Simulation summary

DFT-HSE06 run on sulfur trioxide (SO₃) (space group P2₁/c) finished: calculated Eg = 7.49 eV
DFT-HSE06 run on Zr₂S (space group P6₃/mmc) finished: calculated Eg = 0.00 eV
r²SCAN+U run on CeGaSn2Cl8 (space group P-1) finished: calculated Eg = 2.13 eV
DFT-HSE06 run on Cs₅Br₄F (space group I4) finished: calculated Eg = 5.50 eV
DFT-r2SCAN run on SmCr2Si2 (space group I4/mmm) (remark: 4f levels left out) finished: calculated Eg = 0.00 eV
DFT-r2SCAN run on Ca2LaAlN (space group P4/mmm) finished: calculated Eg = 0.00 eV
DFT-HSE06 run on Mg₂CdO₃ (space group Cc) finished: calculated Eg = 3.21 eV
DFT-r2SCAN run on Zr₃CTe₃ (space group P2₁/m) finished: calculated Eg = 0.00 eV
r²SCAN+U run on Sr₃PaV₂O₉ (space group P1) finished: calculated Eg = 0.73 eV
r²SCAN+U run on KCr3O5 (space group C2/m) finished: calculated Eg = 2.66 eV
GW (G0W0 from r²SCAN) run on palmierite-type strontium phosphate finished: calculated Eg = 8.78 eV
DFT-HSE06 run on Y3AsS2 (space group P-3m1) finished: calculated Eg = 0.00 eV
DFT-HSE06 run on TlPuO3 (space group Fd-3m) finished: calculated Eg = 1.59 eV
DFT-r2SCAN run on SrCuScS₃ (space group Cmcm) finished: calculated Eg = 1.16 eV; vs measured: band gap = 2.24 eV (powder, diffuse reflectance)
DFT-HSE06 run on YSnSe (space group P4/nmm) finished: calculated Eg = 0.00 eV
DFT-HSE06 run on PbNiCr₂O₈ (space group P-3m1) finished: calculated Eg = 3.53 eV
DFT-r2SCAN run on Ru₅Rh (space group Amm2) finished: calculated Eg = 0.00 eV
r²SCAN+rVV10 run on Ta3TeBr7 (space group Cm) finished: calculated Eg = 0.88 eV
DFT-HSE06 run on Ca₆Ag₂NS (space group P2₁/c) finished: calculated Eg = 0.00 eV
DFT-r2SCAN run on La2Ir3PtGa4 (space group P-4m2) finished: calculated Eg = 0.00 eV
DFT-r2SCAN run on LaYNi₂ (space group Pmc2₁) finished: calculated Eg = 0.00 eV
DFT-HSE06 run on Rb₄Sb₂S₅ (space group Cm) finished: calculated Eg = 3.01 eV
DFT-HSE06 run on PuHI₂ (space group R3m) finished: calculated Eg = 2.82 eV
DFT-HSE06 run on NaGdCoWO₆ (space group P2₁) finished: calculated Eg = 3.69 eV